DFT results

At the r²SCAN level, intermetallic PrNiZn [P-62m, #189] (remark: 4f moments left out) shows a net magnetic moment of 0.00 μB per atom.
According to HSE06, orthorhombic Y2TiO5 has a net magnetic moment of 0.00 μB per atom.
At the LDA level, the sodium mercury germanide NaHgGe [P21/c, #14] shows a net magnetic moment of 0.00 μB per atom.
According to r²SCAN+rVV10, AgW2SbO8 [C2/m, #12] has a net magnetic moment of 0.00 μB per atom.
At the r²SCAN+rVV10 level, hexagonal ZrO shows a net magnetic moment of 0.00 μB per atom.
At the r²SCAN level, the tantalum vanadium silicide Ta2V3Si3 [Ibam, #72] shows a net magnetic moment of 0.00 μB per atom.
At the r²SCAN level, the potassium uranium oxide KUO3 [Pm-3m, #221] (remark: the magnetic order is undecided) shows a net magnetic moment of 0.00 μB per atom.
According to HSE06, Y2CrSbO7 [Imma] (remark: the magnetic order is undecided) has a net magnetic moment of 0.27 μB per atom. As measured, Y2CrSbO7 (pyrochlore, Cr/Sb disordered, Fd-3m) has a saturation moment per atom of 0.2355 μB (powder, in a saturating field, SQUID magnetometry).
At the r²SCAN level, the potassium niobium sulfide KNb6S8 [P-3, #147] shows a net magnetic moment of 0.00 μB per atom.
At the r²SCAN level, intermetallic Ti4Ta2Nb5 [P-1, #2] (remark: the magnetic order is undecided) shows a net magnetic moment of 0.18 μB per atom.
According to r²SCAN, CeSiO [Cmcm, #63] has a net magnetic moment of 0.00 μB per atom.
According to r²SCAN+U+rVV10, the sodium nickel oxide Na2Ni3O5 [C2/m, #12] (remark: the magnetic order is undecided) has a net magnetic moment of 0.40 μB per atom.